Within r2SCAN, Cs2NiFe(CN)6 (space group Fm-3m) is found to have a calculated direct band gap of 3.06 eV.
Within r2SCAN, InMgY (space group P63/mmc, no. 194) is found to have an Y 4d PDOS per atom integrated over occupied states of 2.2, a DOS-weighted average of E − E_F over occupied Y 4d states of -1.46 eV, an In 5s PDOS per atom integrated over occupied states of 1.3, a DOS-weighted average of E − E_F over occupied In 5s states of -5.68 eV, an In 5p PDOS per atom integrated over occupied states of 3.1 and a DOS-weighted average of E − E_F over occupied In 5p states of -1.69 eV.
SnCo2Zr2 (space group Cmmm, no. 65) was studied in r2SCAN, where its Sn 5p PDOS per atom integrated over occupied states equals 3.0 and its DOS-weighted average of E − E_F over occupied Sn 5p states equals -3.00 eV.
Cd4Mg2Sr (space group I4/mmm, no. 139) was studied in r2SCAN, where its Cd–Cd nearest-neighbor distance equals 2.89 Å, its Mg–Mg nearest-neighbor distance equals 2.94 Å and its distance between the nearest strontium and cadmium atoms equals 3.29 Å.
Within r2SCAN, AuGaO2 (space group R-3m) is found to have a magnitude of C_Q(O) of 2.67 MHz and a highest O NQR frequency of 0.800 MHz.
Within r2SCAN, Zr2Sc3Sb3 (space group P63/mcm, no. 193) is found to have an interband contribution to ε_2 at 0.5 eV of 39, an interband contribution to ε_2 at 0.75 eV of 29, an interband contribution to ε_2 at 1 eV of 33, an interband contribution to ε_2 at 1.25 eV of 27, an interband contribution to ε_2 at 1.5 eV of 16 and an interband contribution to ε_2 at 2 eV of 13.
BaSiB2Se6 (space group P1, no. 1) was studied in r2SCAN, where its ΔH_f equals -0.77 eV/atom.
Within r2SCAN, CaTlF5 (space group C2/c, no. 15) is found to have an EFG V_zz (Tl) of -24.0 ×10²¹ V/m², an EFG asymmetry parameter η at the Tl site of 0.63, an EFG V_zz (Ca) of 3.44 ×10²¹ V/m², an EFG asymmetry parameter η at the Ca site of 0.97, a magnitude of C_Q(Ca) of 3.39 MHz and a highest Ca NQR frequency of 0.654 MHz.
RhSeBr (space group P21/m, no. 11) was studied in r²SCAN+rVV10, where its valence band DOS mass equals 2.9 m_e, its effective density of states in the valence band at room temperature equals 1.2e+20 per cm³ and its VB1–VB2 splitting equals 0.47 eV.
Within r2SCAN, InZr5S8 (space group Cm) is found to have a Fermi-level density of states of 0.51 per eV per atom.
SnInPt2Sr (space group P21/m, no. 11) was studied in r2SCAN, where its magnitude of C_Q(In) equals 125 MHz, its highest In NQR frequency equals 20.4 MHz, its EFG V_zz (Sn) equals -7.82 ×10²¹ V/m² and its EFG asymmetry parameter η at the Sn site equals 0.67.
LuAuSn (space group F-43m) was studied in r2SCAN, where its ΔH_f equals -0.88 eV/atom.
GaCu2AgTe4 (space group I-42m, no. 121) was studied in r²SCAN+rVV10, where its abs. cross section per particle volume (small sphere in water, 400–700 nm) equals 9.1 μm²/μm³ and its abs. cross section per particle volume (small sphere in water, 700–1350 nm) equals 27 μm²/μm³.
RbAgThCl6 (space group P-31c) was studied in r²SCAN+rVV10, where its average partial charge on rubidium by Bader partitioning equals 0.89 e, its average partial charge on silver by Bader partitioning equals 0.63 e, its average partial charge on thorium by Bader partitioning equals 2.63 e and its average partial charge on chlorine by Bader partitioning equals -0.69 e.
Within r²SCAN+rVV10, P (space group P2/m, no. 10) is found to have an average partial charge on phosphorus by Bader partitioning of 0.00 e.
Within r2SCAN, SnGaF5 (space group C2/c, no. 15) is found to have a calculated min. direct gap (incl. SOC) of 4.21 eV.
ordered CdTe0.75S0.25 (space group Pmm2, no. 25) was studied in HSE06, where its calculated direct band gap equals 1.35 eV, its calculated E_g^SOC equals 1.14 eV and its calculated min. direct gap (incl. SOC) equals 1.14 eV.
Within r2SCAN, D023 Al3Hf is found to have an unscreened intraband plasma energy of 4.67 eV, a minimum unscreened plasma energy over polarizations of 3.67 eV, a lowest plasmon energy ħω_pl of 16.71 eV, a solar energy absorption of an opaque layer of 41 %, a VLT (10 nm film) of 15 % and a spectral extent of optical hyperbolicity of 0.00 eV.
In2AuLa (space group Cmcm, no. 63) was studied in r2SCAN, where its avg. Bader vol. (La) equals 23.8 Å^3, its avg. Bader vol. (Au) equals 27.3 Å^3 and its avg. Bader vol. (In) equals 23.9 Å^3.
Within r²SCAN+rVV10, CeTl9Te6 (space group I4/m, no. 87) is found to have a distance between the nearest cerium and tellurium atoms of 3.18 Å and a distance between the nearest thallium and tellurium atoms of 3.22 Å.
Within r2SCAN, Ba2UO10P2 (space group C2/m, no. 12) is found to have an EFG V_zz (P) of -3.08 ×10²¹ V/m² and an EFG asymmetry parameter η at the P site of 0.83.
HfCe3Tl3S8 (space group R-3m, no. 166) was studied in r²SCAN+rVV10, where its ΔH_f equals -1.68 eV/atom.
Ga6La2Sr (space group P6/mmm, no. 191) was studied in r2SCAN, where its interband contribution to ε_2 at 3 eV equals 15 and its interband contribution to ε_2 at 5 eV equals 8.7.
Within r²SCAN+U, Ti13O22 (space group P-1, no. 2) is found to have an electron effective mass along an axis tilted 18 degrees from [111] of 28 m_e, an effective mass of electrons (18° from the normal to the a–c plane) of 34 m_e and an electron effective mass along an axis tilted 13 degrees from [10−1] of 47 m_e.
Within r²SCAN+rVV10, SrPbGeS4 (space group P21/m) is found to have an EFG V_zz (Ge) of 2.29 ×10²¹ V/m², an EFG asymmetry parameter η at the Ge site of 0.46, a magnitude of C_Q(Ge) of 10.9 MHz and a highest Ge NQR frequency of 1.78 MHz.
ZnAgLa (space group Imm2, no. 44) was studied in r2SCAN, where its elastic shear modulus equals 17.2 GPa, its E equals 47.1 GPa, its Poisson's ratio ν equals 0.37, its theoretical density equals 7.42 g/cc, its bulk modulus equals 59.4 GPa and its universal elastic anisotropy (A_U) equals 0.46.
Within r2SCAN, Sc2RaSi3O10 (space group P21/m, no. 11) is found to have a distance between the nearest silicon and oxygen atoms of 1.60 Å, a distance between the nearest scandium and oxygen atoms of 2.04 Å and a distance between the nearest radium and oxygen atoms of 2.77 Å.
SnBi12O20 (space group I23, no. 197) was studied in r2SCAN, where its ratio of bulk to shear moduli (K/G) equals 1.78, its v_l equals 3.41 km s⁻¹, its transverse wave speed c_T equals 1.93 km s⁻¹, its average sound velocity equals 2.15 km s⁻¹, its Debye temperature θ_D equals 252 K and its κ_min equals 0.63 W/mK.
Within r²SCAN + spin-orbit coupling, ordered Cd0.5Zn0.5Te (space group P3m1, no. 156) is found to have a r2SCAN gap with SOC of 1.01 eV.
WTaAgO6 (space group R3, no. 146) was studied in r2SCAN, where its ratio of bulk to shear moduli (K/G) equals 5.25, its v_l equals 4.64 km s⁻¹, its transverse wave speed c_T equals 1.81 km s⁻¹, its average sound velocity equals 2.05 km s⁻¹, its Debye temperature θ_D equals 260 K and its κ_min equals 0.84 W/mK.
CH6O8P2Pu (space group P21/c, no. 14) was studied in r²SCAN+rVV10, where its V/N equals 9.7 Å³ per atom. Measurements on CH6O8P2Pu (P21/c) find a volume of 9.93 Å³/atom (100 K, diffraction).
Within r²SCAN+U, quadruple perovskite Fe4Cu3HoO12 (remark: 4f levels left out) is found to have a distance to the convex hull of 51 meV/atom, a theoretical density of 6.42 g/cc and a net magnetic moment excluding 4f moments of 0.00 μB per formula unit.